{"formula": "InAl2Sb3", "sg": "I-4m2", "xc": "PBEsol", "hole mass (harmonic mean over directions) [m_e]": 0.118}
{"formula": "CsF4Li3", "sg": "#221", "xc": "PBEsol", "mean electron effective mass [m_e]": 0.62}
{"formula": "BaCa3S4", "sg": "#221", "xc": "PBEsol", "shear modulus (Hill average) [GPa]": 34.89, "Young's modulus (Hill average) [GPa]": 86.66, "highest zone-centre vibration of the computed cell [cm⁻¹]": 280.6, "energy of mixing from CaS and BaS in the Fm-3m structure [meV/atom]": 104.2, "Poisson's ratio (Hill average)": 0.242, "longitudinal speed of sound in a polycrystal [km/s]": 5.685}
{"formula": "Cl2CsK", "sg": "#123", "xc": "PET-OMAD-S (machine-learned potential)", "energy of mixing from KCl and CsCl in the Fm-3m structure [meV/atom]": 36.16}
{"formula": "body-centered cubic vanadium", "xc": "r2SCAN", "volume [Å³/atom]": 13.5, "experimental value": "volume = 13.88 Å³/atom (diffraction)"}
{"formula": "HfNTi", "sg": "#31", "xc": "PBEsol", "lowest optical phonon at the zone centre (negative if imaginary) [cm⁻¹]": 57.73, "electron-phonon coupling constant λ": 0.419, "electrons' mean free path at 300 K [nm]": 5.143}
{"formula": "NiAs-type nickel(II) telluride", "xc": "PBEsol", "resistivity from phonons at 300 K (in the basal plane) [μΩ cm]": 17.98, "resistivity from phonons at 300 K (along c) [μΩ cm]": 13.44, "electron-phonon coupling constant λ": 0.484, "electrons' mean free path at 300 K [nm]": 6.079}
{"formula": "CMoTi", "sg": "#119", "xc": "PBEsol", "phonon-limited resistivity at 300 K [μΩ cm]": 42.3}
{"formula": "CaGeN2", "sg": "#166", "xc": "r2SCAN", "volume [Å³/atom]": 17.7}
{"formula": "L12 Pt3Y", "xc": "PBEsol", "density of states within about 0.2 eV of the Fermi level [states/eV per atom]": 0.685, "mean Fermi velocity [10⁵ m/s]": 4.065, "Drude plasma energy (mean over directions) [eV]": 4.993, "resistivity times mean free path, ρλ (mean over directions) [10⁻¹⁶ Ω m²]": 10.21}
{"formula": "alpha-B", "sg": "R-3m", "xc": "LDA", "calculated smallest direct gap [eV]": 1.856, "experimental value": "B (amorphous): smallest direct gap = 1.38 eV (film, from spectral dependence of imaginary permittivity, optical constants)"}
{"formula": "cubic boron arsenide", "xc": "HSE06+D3(BJ)", "calculated band gap [eV]": 1.85, "experimental value": "band gap = 1.83 eV (zincblende, single crystal, UV-Vis transmission)"}
{"formula": "TaSiC2", "sg": "P-4m2", "xc": "revPBE", "density of states within about 0.2 eV of the Fermi level [states/eV per atom]": 0.512, "mean Fermi velocity [10⁵ m/s]": 4.025}
{"formula": "As2CaCd2", "sg": "#164", "xc": "PBEsol", "density [g/cm³]": 5.846, "mean distance to the nearest neighbour [Å]": 2.762, "lattice constant a [Å]": 4.380, "lattice constant c [Å]": 7.091, "mean distance from the Ca site to its 6 nearest neighbours [Å]": 3.026, "experimental value": "density = 5.74 g/cm³ (CaAl2Si2 type, X-ray density, X-ray diffraction), a = 4.391, c = 7.184 Å (CaAl2Si2 type, X-ray diffraction)"}
{"formula": "Hf2N2TaW", "sg": "#99", "xc": "r2SCAN", "density [g/cm³]": 14.43, "mean distance to the nearest neighbour [Å]": 2.251, "lattice constant a [Å]": 3.007, "lattice constant c [Å]": 9.537, "mean distance from the Hf site to its first shell of neighbours [Å]": 2.439}
{"formula": "SnSi3", "sg": "P-4m2", "case": "-0.75% biaxial strain in the (001) plane", "xc": "r2SCAN", "lattice constant a [Å]": 4.002, "lattice constant c [Å]": 5.787, "density [g/cm³]": 3.636, "mean distance to the nearest neighbour [Å]": 2.430, "shortest distance from Si to its first shell of neighbours [Å]": 2.388, "longest distance from Si to its first shell of neighbours [Å]": 2.556}